DFT results

Compound, Symmetry, System, Functional, Remark, Highest optical phonon frequency at Γ [cm^-1], observed
quartz-type germanium dioxide, -, at 1.5 gigapascals, PBEsol, without LO-TO splitting, 898, GeO2 (P3121) at ambient pressure: highest zone-centre phonon 960 cm⁻¹ (Raman)
monoclinic ordered Ge₀.₇₅Si₀.₂₅, No. 12, ε_biax = +0.8% in the (100) plane, PBEsol, without LO-TO splitting, 442, -
rock-salt BaTe, Fm-3m, -, PBEsol, without LO-TO splitting, 96, -
hexagonal ordered Si₀.₅Ge₀.₅, No. 187, ε_biax = +2.4% in the (101̄0) plane, CHGNet 0.3.0 (machine-learned potential), without LO-TO splitting, 351, "Si0.5Ge0.5 (diamond-type random alloy, Fd-3m): highest zone-centre phonon 490 cm⁻¹ (film, 300 K, Raman scattering)"
tetragonal Ba₂CuWSe₆, No. 87, -, PET-OMat-S (machine-learned potential), without LO-TO splitting, 220, -
HfSnPtSe6, P3m1, -, SevenNet-0+D3(BJ) (machine-learned potential), without LO-TO splitting, 208, -
A-type Lu2O3, P-3m1, +1.5% biaxial strain in the (0001) plane, PBEsol, without LO-TO splitting, 511, unstrained Lu2O3 (Ia-3): highest zone-centre phonon 612 cm⁻¹ (Raman)
tetragonal Sr₂TiSnO₆, No. 87, -0.8% axial strain in the [100] direction, MACE-MPA-0 (machine-learned potential), without LO-TO splitting, 747, -
tetragonal Pr₂CuS₄, No. 139, -, SevenNet-0 (machine-learned potential), without LO-TO splitting, 423, -
orthorhombic CsNS, No. 38, -, LDA, without LO-TO splitting, 1057, -
orthorhombic ordered Cd₀.₅Zn₀.₅F₂, No. 65, at 12 gigapascals, PBEsol+D3, without LO-TO splitting, 594, -
rhombohedral LiSbO₂, No. 166, -, SevenNet-l3i5+D3(BJ) (machine-learned potential), without LO-TO splitting, 461, -
cubic Ta₄InTe₄Se₄, No. 216, -, PET-MAD-S 1.6 (machine-learned potential), without LO-TO splitting, 233, -
trigonal GaAlNAs, No. 156, -, PBEsol, "doubtful: differences from other cells or methods may come from unequal k-meshes, smearings or other settings; without LO-TO splitting", 531, -
rhombohedral ScIn₂GaO₆, No. 146, ε_biax = -1.2% in the (0001) plane, PBE, without LO-TO splitting, 611, -
orthorhombic Pt₂AgZn, No. 47, ε_biax = +1% in the (100) plane, PBEsol, without LO-TO splitting, 196, -
hafnium diselenide (HfSe₂), -, "2D sheet, isotropic in-plane strain of -0.8%", LDA, without LO-TO splitting, 232, -
rhombohedral ordered Sc₀.₅In₀.₅N, No. 166, -1.5% axial strain in the [0001] direction, r²SCAN, without LO-TO splitting, 606, -
layered lithium niobite, -, ε_biax = -1% in the (0001) plane, PBE, without LO-TO splitting, 699, -
ScInAl2N4, P2/m, -, PBEsol, without LO-TO splitting, 657, -
hcp copper, -, ε_biax = -1% in the (0001) plane, EAM (force field), without LO-TO splitting, 262, -
hexagonal WSSe, No. 187, -, rev-vdW-DF2, without LO-TO splitting, 420, "WSSe (Janus 2H-type monolayer, P3m1): highest zone-centre phonon 420 cm⁻¹ (monolayer, 298 K, Raman)"
Ru3Cu, P-6m2, -, PBEsol, without LO-TO splitting, 288, -
trigonal CdZnSeTe, No. 156, -, PET-MAD-S 1.6 (machine-learned potential), without LO-TO splitting, 201, -